Calculated properties

| Crystal | Space group | Case | expt. | Theory | Remark | Result |
|---|---|---|---|---|---|---|
| orthorhombic BaMg$_{3}$ | #47 | - | - | DFT (r2SCAN) | - | volume per atom 31 Å3/atom |
| tetragonal La$_{3}$AuIn$_{2}$ | #123 | - | - | hybrid DFT (HSE06) | - | density of states within about 0.2 eV of the Fermi energy 0.670 states/eV per atom; VRH shear modulus G 25.60 GPa; aggregate Young's modulus Y (VRH) 66.21 GPa; single-crystal elastic constant C11 74.49 GPa; single-crystal elastic constant C12 32.04 GPa; single-crystal elastic constant C13 47.09 GPa |
| monoclinic HfO$_{2}$ (hafnium oxide) | #12 | - | HfO2 (P21/c): volume 11.53 Å³/atom (diffraction) | r2SCAN+rVV10+SOC | - | volume per atom 14 Å3/atom |
| rhombohedral LiMgBi | #166 | - | LiMgBi (antifluorite type, F-43m): band gap 0.4 eV | hybrid DFT (HSE06) | - | theoretical min. direct gap 1.317 eV |
| tetragonal YRuIn$_{5}$ | #123 | - | - | MS1 | - | density of states within about 0.2 eV of the Fermi energy 0.386 states/eV per atom |
| MgCdCu2 | Fm-3m | - | - | SG4 | - | volume per atom 15 Å3/atom |
| WC-type ZrS | P-6m2 | +2% biaxial strain in the (10-10) plane | - | DFT (r2SCAN) | without LO-TO splitting | highest Γ-point phonon frequency 310 cm-1 |
| monoclinic SnHfGe$_{2}$O$_{7}$ | #5 | - | - | r2SCAN+D3(BJ)-ATM | - | formation energy per atom -2.2 eV per atom |
| VMoSSe3 | P3m1, No. 156 | - | - | rVV10 | - | net magnetic moment μ 0.2 Bohr magnetons per atom |
| trigonal LiIrTe$_{2}$ | #164 | - | - | DFT (LDA) | without LO-TO splitting | highest Γ-point phonon frequency 338 cm-1 |
| tetragonal ZnLa$_{2}$N$_{2}$ | #139 | - | - | WC | - | theoretical energy band gap 0.0 eV |
| tetragonal CaRuIrSi$_{2}$ | #119 | - | - | DFT (PBEsol) | - | product of resistivity and electron mean free path in the ab plane 16.74 10⁻¹⁶ Ω m²; ρλ along the c-axis 10.84 10⁻¹⁶ Ω m²; Poisson's ratio ν$_{H}$ in the Hill approximation 0.259; longitudinal wave speed c$_{L}$ in a polycrystal 5.660 km/s; polycrystalline shear wave velocity 3.230 km/s; elastic Debye temperature θ$_{D}$ 419.5 K |